First-principles data

When AsTaO$_{4}$ (#65) is calculated with HSE06@PBE, the computed E$_{gap}$ is 2.18 eV.
We ran PET-MAD-S 1.6 (machine-learned potential) on CdHgS$_{2}$ (#156) (+1.6% equibiaxial strain in (10-10)) and found that its cell volume per atom is 26.1 Å³ per atom.
We ran r²SCAN on In$_{4}$As$_{3}$P (#215) and found that its VRH Poisson's ratio is 0.286, its empirical Vickers hardness estimate is 4.555 GPa, its longitudinal wave velocity of the polycrystalline aggregate is 4.340 km/s, its isotropic aggregate V$_{S}$ is 2.376 km/s and its Θ$_{D}$ (elastic) is 260.4 K.
We ran PBE on Pb2HfTiO6 (I4/m) (+3% uniaxial strain along [100], other dimensions held) and found that its mean distance to the closest neighbouring atom is 2.145 angstrom, its shortest center-to-vertex distance in the Pb coordination polyhedron is 2.667 angstrom and its maximum first-shell bond length around lead is 3.125 angstrom.
We ran PBE on MgIr$_{2}$O$_{4}$ (#227) and found that its m$_{e}$* is 0.54 m_e.
When TiSnS$_{4}$ (#7) (+2.4% biaxial strain parallel to (001), zero out-of-plane strain) is calculated with HSE06 (remark: doubtful: the k-points may have missed a band edge, or a crossing of bands), the computed smallest valence-to-conduction band gap at the same k-point is 1.096 eV.
We ran PBEsol on monoclinic aluminum niobate (#12) (applied [001]–[010] shear of +5.4%) and found that its computed E$_{gap}$ is 3.60 eV.
When AgCuAl (#44) is calculated with PBEsol, the formation energy from the elements is -0.13 eV per atom.
We ran PBEsol on a two-dimensional structure of TaMoO$_{4}$ (strained +0.75% along both in-plane axes) and found that its DOS near E$_{F}$ (about ±0.2 eV) is 0.289 states/eV per atom, its strain-induced change in total energy is 2.456 meV atom⁻¹ and its average in-plane stress σ$_{2D}$ (+ tensile, − compressive) is 2.338 N/m.
We ran PBEsol on GeSi$_{2}$O$_{6}$ (#21) (-1.5% uniaxial strain parallel to [001]) and found that its strain-induced change in total energy is 0.802 meV atom⁻¹ and its uniaxial stress (tension positive) is -1.127 GPa.
We ran r²SCAN+D3(BJ)-ATM on SnSiO$_{4}$ (#113) and found that its formation energy from the elements is -2.30 eV per atom.
We ran PBEsol on rock salt tantalum carbide (#225) and found that its a is 4.444 angstrom, its density ρ is 14.61 g cm⁻³ and its mean distance to the closest neighbouring atom is 2.222 angstrom. Measurements on it find a = 4.455 Å (B1 (NaCl), MC_x) and a density of 14800 kg/m³ (rock salt).
When WTiSSe3 (P3m1) (+2% biaxial strain in the (0001) plane) is calculated with PBE+D3(BJ), the cell volume per atom is 20.4 Å³ per atom.
We ran PBE on In$_{2}$GaAs$_{3}$ (#156) (P3m1 configuration, 17% heteroatomic pairs) and found that its formation energy from the elements is -0.24 eV per atom.
When full-Heusler TaFe$_{2}$Al (#225) is calculated with optB86b-vdW, the formation energy from the elements is -0.50 eV per atom.
We ran PBEsol on ZrV$_{2}$IrSi$_{4}$ (#6) and found that its cell volume per atom is 14.3 Å³ per atom.
When t-zirconia is calculated with vdW-DF-cx, the cell volume per atom is 11.2 Å³ per atom. When ZrO2 (P42/nmc) is measured, the volume is 11.16 Å³/atom (diffraction).
We ran PET-OMat-S (machine-learned potential) on TiWSe$_{5}$ (#107) and found that its lowest ω$_{opt}$(Γ) (< 0 if imaginary) is -66.93 1/cm.
We ran PBEsol on Zr$_{2}$CO (#166) (external pressure of 7.5 GPa) and found that its a is 3.225 angstrom, its unit-cell parameter c is 15.90 angstrom, its density ρ is 7.320 g cm⁻³, its mean distance to the closest neighbouring atom is 2.262 angstrom and its mean distance d$_{avg}$ of the 6 nearest atoms from the C site is 2.238 angstrom.
We ran rVV10 on MnFe$_{2}$Ga (#139) and found that its net spin moment is 0.00 μB/atom.
When CrWN$_{2}$ (#187) (-1% equibiaxial strain in (0001)) is calculated with PBEsol, the net spin moment is 0.06 μB/atom.
When SrAuMnAs$_{2}$ (#119) is calculated with SevenNet-0 (machine-learned potential), the formation energy from the elements is -0.53 eV per atom.
When NbH$_{5}$ (#87) is calculated with r²SCAN+D3(BJ), the density ρ is 4.564 g cm⁻³, the mean distance to the closest neighbouring atom is 1.526 angstrom, the a is 4.600 angstrom, the unit-cell parameter c is 3.368 angstrom and the average first-shell bond length around the H site is 1.494 angstrom.
We ran GFN1-xTB (tight binding) on WZ aluminum arsenide and found that its cell volume per atom is 21.7 Å³ per atom. Experimentally, AlAs (F-43m) has a volume of 22.67 Å³/atom (diffraction).
We ran r²SCAN on LaLu$_{3}$O$_{6}$ (#156) and found that its computed E$_{gap}$ is 4.37 eV.
When GePbCSn (#25) is calculated with optB88-vdW, the DOS near E$_{F}$ (about ±0.2 eV) is 0.271 states/eV per atom and the mean Fermi speed is 6.533 10⁵ m/s.
When B$_{4}$Sb$_{3}$P (#215) is calculated with revTPSS (remark: doubtful: it includes the strain energy of another functional's geometry), the formation energy from the elements is 0.28 eV per atom.
We ran PBE+U on Gd$_{2}$LaNi$_{4}$P$_{4}$ (#71) and found that its formation energy from the elements is -1.11 eV per atom.
We ran LDA on Mn$_{3}$Ni$_{3}$BiP$_{2}$ (#174) and found that its DOS near E$_{F}$ (about ±0.2 eV) is 0.762 states/eV per atom, its spin polarisation in the vicinity of the Fermi level is -14.86 % and its largest local spin magnetic moment μ$_{spin}$ is 3.258 μ_B.
When LuScTa$_{2}$O$_{8}$ (#3) is calculated with revPBE, the computed E$_{gap}$ is 4.02 eV.
When tetragonal germanium dioxide (external pressure of 8 GPa) is calculated with MACE-MPA-0+D3(BJ) (machine-learned potential), the stiffness matrix element C44 is 155.7 GPa. Experimentally, GeO2 (rutile structure, P42/mnm) at ambient pressure has a C44 of 161.5 GPa (298 K).
When Sn$_{2}$GeSi$_{3}$N$_{8}$ (#6) (+2.25% biaxial strain parallel to (001), zero out-of-plane strain) is calculated with revPBE+D3(BJ), the orientationally averaged effective hole mass (harmonic average) is 1.933 m_e.